Computed values

We ran DFT (r2SCAN) on N1 Ta1 Zr1 (P4/nmm) and found that its resistivity times mean free path, ρλ (along c) is 14.59 10⁻¹⁶ Ω m².
When ZnCdSn2P2As2 (C2) (+3% uniaxial strain along [001]) is calculated with PET-MAD-S 1.6 (machine-learned potential), the volume is 25.6 Å³/atom.
When Ba1 Cd1 O2 (R-3m) is calculated with PET-OMAD-S (machine-learned potential), the bulk modulus is 95 GPa.
When Ag1 Si1 Sr1 (P6_3/mmc) is calculated with HISS, the volume is 25.5 Å³/atom.
We ran hybrid DFT (HSE06) on Mo3 Nb1 (Immm) and found that its formation energy is -0.10 eV/atom.
When manganese disilicide (P6_422) is calculated with HISS, the net magnetic moment is 1.01 μB/atom.
We ran HISS on Ge1 Hf1 Mo1 (Pnma) ((010)-plane biaxial strain: +0.5%) and found that its calculated band gap is 0.00 eV.
When As2 Cd1 Li2 Mg1 (P-4m2) is calculated with MACE-MPA-0 (machine-learned potential) (remark: without LO-TO splitting), the highest zone-center phonon frequency is 321 cm-1.
We ran GAM on cubic perovskite strontium metasilicate and found that its calculated band gap is 2.30 eV.
When 1T-vanadium diselenide is calculated with DFT-LDA, the density of states within about 0.4 eV of the Fermi level is 0.731 states/eV per atom, the spin polarisation near the Fermi level is 10.59 % and the largest spin moment on one atom is 0.548 μB.
When Ba1 Cu2 Ge1 S3 Se1 (P1) is calculated with DFT (PBEsol), the volume is 22.2 Å³/atom.
When K2Ca2IBr5 (P1) is calculated with DFT (PBEsol), the shear modulus (Hill average) is 5.18 GPa, the Young's modulus (Hill average) is 14.02 GPa, the highest zone-centre vibration of the computed cell is 214.2 cm⁻¹, the energy of mixing from KCaBr3 and KCaI3 in the R-3 structure is 2.895 meV/atom, the Poisson's ratio (Hill average) is 0.355 and the longitudinal speed of sound in a polycrystal is 2.718 km/s.
When GeSSe (P3m1) is calculated with DFT-LDA (remark: doubtful: it includes the strain energy of another functional's geometry), the formation energy is -0.23 eV/atom.
When orthorhombic Sb2Se3 (Pnma) is calculated with HSE06+D3, the volume is 27.6 Å³/atom. Experiment gives it a volume of 27.09 Å³/atom (diffraction).
When Ba2 Li2 Se5 Zr1 (C2/m) is calculated with DFT (PBEsol), the volume is 25.4 Å³/atom.
We ran HISS on Fr1 Sc1 Se2 (R-3m) and found that its elastic Debye temperature is 226.3 K.
We ran hybrid DFT (HSE06) on CsRbAu2O4 (Amm2) (at 2 GPa) and found that its calculated band gap is 3.30 eV.
When Ag2 Au1 La2 Zn1 (Cm) is calculated with hybrid DFT (HSE06) (remark: doubtful: the cell and its end members may not have kept one structure), the energy of mixing from La2AuAg3 and La2AuZn3 in the Pmm2 structure is -9.961 meV/atom.
When hafnium disulfide (P6_3mc) is calculated with DFT-LDA, the volume is 21.1 Å³/atom.
When Ag1 Ni1 Ti2 (P4/mmm) (lattice parameters set to Sc2NiAg values) is calculated with rSCAN, the calculated band gap is 0.00 eV.
When AgHg2InSe4 (I-42m) (-3% biaxial strain in the (001) plane) is calculated with DFT-LDA, the volume is 26.7 Å³/atom.
We ran DFT (PBEsol) on Mg1 Pb2 Se2 Te1 (Immm) and found that its formation energy is -0.65 eV/atom.
We ran DFT (PBEsol) on L12 NbRh3 ((110)-plane biaxial strain: -1.5%) and found that its lowest optical phonon at the zone centre (negative if imaginary) is 150.6 cm⁻¹.
We ran B1WC on AgC2N3 (Pnma) (-1% biaxial strain in the (001) plane) and found that its calculated smallest direct gap is 4.979 eV.
We ran hybrid DFT (HSE06) on Co1 N1 Pd1 Sr2 (P4/mmm) and found that its calculated band gap is 0.00 eV.
We ran DFT (r2SCAN) on ordered Mg0.2Zn0.8Te (I-4m2) and found that its formation energy is -0.65 eV/atom.
We ran HSEsol on Au1 Cu1 Ge2 La1 (F222) and found that its volume is 19.0 Å³/atom.
We ran DFT (PBEsol) on tetragonal scheelite BiVO4 (I41/a) (-1% uniaxial strain along [001]) and found that its energy relative to the unstrained cell is 0.487 meV/atom and its uniaxial stress, positive in tension is -1.254 GPa.
We ran hybrid DFT (HSE06) on C3 Ge1 Mo1 Ti1 (P3m1) and found that its density of states within about 0.4 eV of the Fermi level is 0.109 states/eV per atom.
We ran DFT (r2SCAN) on Cu1 Ni1 Ru1 Ta1 (Pmmm) (remark: without LO-TO splitting) and found that its highest zone-center phonon frequency is 261 cm-1.
When Ag1 Ba2 P1 (R3m) is calculated with DFT-LDA, the formation energy is -0.62 eV/atom.
When AgPd (P4/nmm) (2 + 2 superlattice) is calculated with DFT (r2SCAN), the density of states within about 0.4 eV of the Fermi level is 0.675 states/eV per atom, the Drude plasma energy (mean over directions) is 6.317 eV, the Drude plasma energy (in the basal plane) is 6.446 eV, the Drude plasma energy (along c) is 6.051 eV, the resistivity times mean free path, ρλ (mean over directions) is 9.624 10⁻¹⁶ Ω m² and the resistivity times mean free path, ρλ (in the basal plane) is 8.676 10⁻¹⁶ Ω m².